Computed values

DFT-r2SCAN predicts that KTlSe2 (I4/mcm) has a V/N of 29.6 Å³/atom.
r2SCAN+U predicts that CrCl3 (P63/mcm) has a net magnetization of 0.00 μ_B/atom. Measurements on CrCl3 (R-3) find a saturation moment per atom of 0.72 μB (in a saturating field, magnetometry).